Calculated properties

Within revPBE, a Cu-for-Ni substitution (Cu_Ni) in tetragonal NiIrAs (space group #129) (Cu doping level: 12.5%) (remark: doubtful: the average over energy may be far from the value at the Fermi level itself, and can even change the other way) is found to have an electronic DOS in a window of about ±0.4 eV centered on the Fermi energy of 0.276 states/eV per atom.
A neutral vacancy on the Se sublattice (V_Se) (site 1 of 2) in monoclinic ordered PbSe0.8Te0.2 (space group #12) (30-site supercell, all Δμ = 0 relative to the elemental phases) was studied in PBEsol, where its E_f equals 2.18 eV.
An atomically thin sheet of monoclinic ordered WSe1.5Te0.5 (space group #12) (N = 2 layers) was studied in HSE06@PBE, where its calculated minimum direct band gap equals 1.723 eV.
The (010) facet of monoclinic ZnAg3 (space group #12) (film 4.3 angstroms in thickness) was studied in LDA, where its average distance from each atom to its closest neighbor equals 2.644 Å, its slab thickness between the outermost nuclei equals 2.752 Å and its minimum distance between any two atoms equals 2.535 Å.
Within TPSS, Bi2GaSbTe6 (space group Cm) (remark: doubtful: it includes the strain energy of another functional's geometry) is found to have a ΔE_mix vs. C2/m BiSbTe3 and C2/m BiGaTe3 of 7.956 meV atom⁻¹.
Within r²SCAN, face-centered tetragonal indium is found to have an electronic DOS in a window of about ±0.4 eV centered on the Fermi energy of 0.456 states/eV per atom.
As substituting for S in SbSI (space group Pnma) (1 in 8) was studied in PBE+D3(BJ), where its ΔE_sub equals 1.69 eV.
The (111) facet of fcc aluminum (film 16.2 angstroms in thickness) was studied in MS2, where its surface energy equals 0.97 J/m^2. Experimentally, Al (Fm-3m) has a mean surface energy of 1.14 J/m² (at 23-32% of melting temperature, possibly oxidized surface, void annealing).
The (100) facet of D022 titanium trialuminide (film 11.5 angstroms in thickness) was studied in LDA (remark: doubtful: it includes the strain energy of another functional's geometry), where its surface energy equals 2.09 J/m^2.
Neutral antisite Sb on the Mn sublattice (Sb_Mn) (site 2 of 2) in rhombohedral Mn2BiSbO6 (space group #146) (30-site supercell) was studied in PBE+U, where its total magnetic moment per cell equals 22 μ_B and its largest local spin magnetic moment μ_spin equals 4.397 μ_B.
Ga substituting for B in Ni2B (space group I4/mcm) (12.5% Ga) was studied in PBEsol, where its electronic DOS in a window of about ±0.4 eV centered on the Fermi energy equals 0.688 states/eV per atom.
A P-for-S substitution (P_S) (site 3 of 3) in 6H-zinc sulfide (space group #186) (P doping level: 16.7%) was studied in PBEsol, where its calculated largest eigenvalue gap in the neighborhood of the Fermi level equals 0.948 eV and its calculated highest occupied to lowest unoccupied eigenvalue gap equals 0.000 eV. In the lab, undoped ZnS (6H, P63mc) shows a band gap of 3.84 eV.
The (11-20) surface of B2AsSb (space group R3m) (7.0 Å film) was studied in LDA, where its calculated minimum direct band gap equals 0.701 eV.
The (10-10) surface of CaAgP (space group P-62m) (6.1 Å film) was studied in PBE, where its average distance from each atom to its closest neighbor equals 2.687 Å, its slab thickness between the outermost nuclei equals 4.931 Å and its minimum distance between any two atoms equals 2.573 Å.
The (11-20) facet of trigonal KRbGeF6 (space group #156) (film 5.9 angstroms in thickness) was studied in PBE, where its calculated electronic band gap equals 5.46 eV.
A Na-for-Sr substitution (Na_Sr) in tetragonal NbTiSr2O6 (space group #87) (1 out of 6) was studied in PBEsol, where its cell length a equals 5.560 Å, its unit-cell parameter c equals 7.918 Å, its mean dopant–neighbour distance over the 12 closest atoms equals 2.808 Å and its lattice volume change on a per-atom basis equals -1.009 %.
A neutral N vacancy in rock-salt TiN (space group Fm-3m) (32-atom cell) was studied in PBEsol, where its electronic DOS in a window of about ±0.4 eV centered on the Fermi energy equals 0.415 states/eV per atom.
The (110) surface of zinc-blende GaAs (space group F-43m) (4.0 Å film) was studied in PBE+D3(BJ), where its calculated electronic band gap equals 1.51 eV. As measured, bulk GaAs (zincblende, F-43m) has a band gap of 1.4 eV.
Within PBE, an Au-for-Pb substitution (Au_Pb) in B1 lead selenide (1 out of 16) is found to have a calculated largest eigenvalue gap in the neighborhood of the Fermi level of 0.314 eV and a calculated highest occupied to lowest unoccupied eigenvalue gap of 0.000 eV. When undoped PbSe (Fm-3m) is measured, the band gap is 0.27 eV (powder, diffuse reflectance).
A Cl-for-Se substitution (Cl_Se) (site 2 of 5) in monoclinic ZrHf3Se5Te3 (space group #6) (1 out of 10) was studied in PBE+D3(BJ) (remark: doubtful), where its total magnetic moment per cell equals 0.380 μ_B and its largest local spin magnetic moment μ_spin equals 0.067 μ_B.
Within PET-MAD-S 1.6 (machine-learned potential), a neutral F interstitial defect (F_i) in trigonal Si3CGe2 (space group #156) (24-site supercell, all Δμ = 0 relative to the elemental phases) is found to have an E_f of -3.33 eV.
A Bi-for-Si substitution (Bi_Si) (site 4 of 5) in monoclinic Si5C3 (space group #6) (1 out of 20) was studied in LAK (remark: doubtful: it includes the strain energy of another functional's geometry), where its ΔE_sub equals 4.83 eV.
A neutral S-on-Se antisite (site 4 of 6) in Ga4Se3S (space group P3m1) (48-atom cell) was studied in r2SCAN+D3(BJ), where its average outward movement of the atoms coordinating the defect site equals -0.048 Å and its maximum displacement of a host atom from its unrelaxed position equals 0.049 Å.
A neutral vacancy on the O sublattice (V_O) (site 3 of 3) in orthorhombic Sn3ZrO8 (space group #71) (24-site supercell, all Δμ = 0 relative to the elemental phases) was studied in r²SCAN, where its E_f equals 4.75 eV.
An atomically thin sheet of monoclinic H4FeMnO4 (space group #10) (1-layer-thick film) was studied in r2SCAN+rVV10 (remark: not the ground state), where its net spin moment equals 0.90 μB/atom.
A neutral vacancy on the Pt sublattice (V_Pt) (10-fold site) in tetragonal Pt3NiSi4 (space group #107) (32-site supercell) was studied in PBE, where its average outward movement of the atoms coordinating the defect site equals -0.063 Å and its maximum displacement of a host atom from its unrelaxed position equals 0.214 Å.
Pd2Pt2SiGe3 (space group I4mm) was studied in PBE, where its ΔE_f equals -0.42 eV per atom.
Within TPSS, trigonal Mo2ReO9 (space group #164) is found to have an electronic DOS in a window of about ±0.4 eV centered on the Fermi energy of 0.135 states/eV per atom.
Within r²SCAN, the (001) facet of MoSi2-type ZnTi2 (film 5.4 angstroms in thickness) is found to have an electronic DOS in a window of about ±0.2 eV centered on the Fermi energy of 2.515 states/eV per atom.
The (100) facet of tetragonal MoWAl (space group #107) (film 4.8 angstroms in thickness) was studied in optB88-vdW, where its electronic DOS in a window of about ±0.2 eV centered on the Fermi energy equals 1.019 states/eV per atom.
A W-for-Hf substitution (W_Hf) (next to 6 Se) in hexagonal HfSeTe (space group #187) (1 out of 8) was studied in rev-vdW-DF2, where its ΔE_sub equals 3.26 eV.
A N-for-O substitution (N_O) (site 1 of 4) in trigonal Cu3BeO4 (space group #156) (N doping level: 6.25%) was studied in PBEsol, where its electronic DOS in a window of about ±0.4 eV centered on the Fermi energy equals 0.806 states/eV per atom, its spin polarization around the Fermi energy equals -3.69 %, its total magnetic moment per cell equals 1.72 μ_B and its largest local spin magnetic moment μ_spin equals 0.387 μ_B.